Simulation summary

Q: What does r²SCAN give for Lu3ZrP4 (Pm-3m)?
A: The formation energy from the elements is -1.7 eV per atom.

Q: What does r²SCAN give for Ga5AlN6 (P3m1) (-1.2% (10-10) biaxial strain)?
A: The lowest optical phonon frequency at Γ (imaginary shown as negative) is 80.34 cm⁻¹, the average ε∞ is 5.128 and the long-wavelength index of refraction (isotropic average) is 2.264.

Task: estimate the PBEsol result for Hf3ZrO8 (P-4m2).
Answer: V/N 11 Å^3/atom

Q: What does r²SCAN give for Ruddlesden-Popper distrontium titanate (I4/mmm)?
A: The mass per unit volume is 4.985 g/cm^3, the mean nearest-neighbour distance is 2.113 Å, the unit-cell parameter a is 3.894 Å, the c-axis lattice parameter is 12.61 Å and the average Ti-site bond length (6 nearest neighbors) is 1.962 Å.
In experiments on it, the density is 4.7 g/cm³ and a = 3.88, c = 12.6 Å (K2NiF4 type, X-ray diffraction).

Task: estimate the PBEsol result for A-lanthanum(III) oxide (-0.8% (0001) biaxial strain) (remark: doubtful).
Answer: average electron effective mass 1.33 m_e

Task: estimate the PBEsol result for ThPt2Ge2 (I4/mmm).
Answer: V/N 19 Å^3/atom

Task: estimate the PBE result for LuBiAl2O6 (P4/mmm) (at 7.5 gigapascals).
Answer: change in cell volume -3.466 %

Q: What does PBEsol give for Cs2SnPbCl6 (P4/mmm) (+2% (001) biaxial strain)?
A: The relative change in the (001) interplanar spacing is -0.562 %.

Task: estimate the PBE result for PdPtSe2 (P-3m1) (remark: without LO-TO splitting).
Answer: highest-frequency Γ mode without LO–TO splitting 163 cm⁻¹

Task: estimate the PBE0@PBE result for Li2TaNbO6 (R-3).
Answer: calculated VBM–CBM gap 5.4 eV

Q: What does PBEsol give for orthorhombic lanthanum manganese oxide (+1.6% (001) biaxial strain)?
A: The magnetization M is 0.8 μB/atom.

Q: What does PBE give for silver plumbite (C2/c) (-1.5% (001) biaxial strain)?
A: The unit-cell parameter a is 8.666 Å, the unit-cell edge length b is 8.992 Å, the c-axis lattice parameter is 6.211 Å, the mass per unit volume is 8.224 g/cm^3, the mean nearest-neighbour distance is 2.139 Å and the minimum distance from Pb to its nearest neighbors is 2.274 Å.
Experimentally, Ag2PbO2 (C2/c) has b = 8.704 Å (crystal structure refinement, on the paper's own axes).

Q: What does PBE give for L12 lanthanum tristannide (Pm-3m)?
A: The G_VRH is 27.17 GPa, the VRH Young's modulus is 69.85 GPa, the single-crystal elastic constant C11 is 79.26 GPa, the single-crystal elastic constant C12 is 41.64 GPa, the single-crystal elastic constant C44 is 34.77 GPa and the Poisson's ratio (Voigt–Reuss–Hill average) is 0.285.
Experimentally, it has a Young's modulus of 64 GPa (nanoindentation), a C11 of 70.5 GPa (295 K, inelastic neutron scattering), a C12 of 42 GPa (295 K, inelastic neutron scattering) and a C44 of 33.5 GPa (295 K, inelastic neutron scattering).

Q: What does LDA give for Cd3ZnTe2Se2 (Cmm2) (+1.5% [010] uniaxial strain, lateral dimensions fixed) (remark: doubtful)?
A: The E_strain is 1.443 meV/atom.

Task: estimate the PBEsol result for Mg2HgSeTe2 (I-4m2).
Answer: single-crystal elastic constant C13 35.81 GPa, single-crystal elastic constant C33 44.80 GPa, single-crystal elastic constant C44 19.07 GPa, Poisson's ratio (Voigt–Reuss–Hill average) 0.354, longitudinal sound velocity vl (polycrystalline) 3.369 km s⁻¹ and transverse elastic wave velocity in the polycrystal 1.601 km s⁻¹

Task: estimate the PBEsol result for nickel monoxide (R-3m) (uniaxial [0001] strain of -1.2%).
Answer: harmonic mean of the directional hole effective masses 0.852 m_e, maximum local spin moment 1.263 μB, E_strain 0.609 meV/atom and uniaxial stress (tension positive) -1.765 GPa
Experimentally, unstrained NiO (rhombohedral, R-3m) has an ordered moment of 2 μB (for Ni, neutron diffraction). Experimentally, unstrained NiO (rocksalt, Fm-3m) has a hole mass of 6 m_e.